La3Se4 (I-43d) by BEEF-vdW → v_L 3.82 km s⁻¹, transverse elastic wave velocity 1.99 km s⁻¹, Debye temperature T_D 219 K [measured: Debye temperature 195 K (calorimetric)]
scheelite-type LiGdF4 by r2SCAN, Reuss's bound at 300 K → K_0 77 GPa [measured: bulk modulus 76 GPa (Birch-Murnaghan fit)]
CdSiP2 (I-42d, no. 122) by HSE06+D3 → Debye temperature T_D 396 K [measured: Debye temperature 282 K (chalcopyrite)]
sillenite Bi12GeO20 by PBE → V/N 17 A^3/atom [measured: volume 15.82 Å³/atom (diffraction)]
NaInSe2 (R-3m, no. 166) by HSE06 → calculated energy band gap 1.9 eV
BaZnF4 (Cmc21, no. 36) by r2SCAN+rVV10 → cell parameter a 4.214 Å, b-axis lattice constant 14.315 Å, lattice parameter c 5.762 Å [measured: a = 4.184, b = 14.496, c = 5.825 Å (113 K, diffraction, on the paper's own axes)]
B1 AgCl by r²SCAN → G (polycrystalline average) 8.37 GPa, isotropic Young's modulus 23.8 GPa, isotropic Poisson's ratio 0.421, single-crystal elastic constant C11 70.1 GPa, single-crystal elastic constant C12 40.7 GPa, single-crystal elastic constant C13 40.7 GPa [measured: shear modulus 8.1 GPa (rocksalt), Young's modulus 20 GPa, Poisson's ratio 0.413 (rock salt, 300 K, Hill average of single-crystal constants, ultrasonic pulse), C11 60.1 GPa (NaCl type, single crystal, 298 K), C12 36 GPa (single crystal, 298 K)]
ZnSc2S4 (Fd-3m) by r2SCAN0 → V/N 21 A^3/atom
wurtzite CdSe (P63mc, no. 186) by rVV10 (remark: without LO-TO splitting) → highest Γ-point phonon frequency 176 cm-1
BaAl4Se7 (Pc, no. 7) by r2SCAN+rVV10 → cell parameter a 7.652 Å, b-axis lattice constant 6.523 Å, lattice parameter c 14.704 Å, beta 121.17 deg
PdTe2 (P-3m1, no. 164) by RPBE → cell parameter a 4.137 Å, lattice parameter c 5.313 Å [measured: a = 4.028 Å (Cd(OH)2 (C6) type)]
Cs3Bi2Br9 (P-3m1, no. 164) by r²SCAN → energy of cohesion 2.75 eV atom⁻¹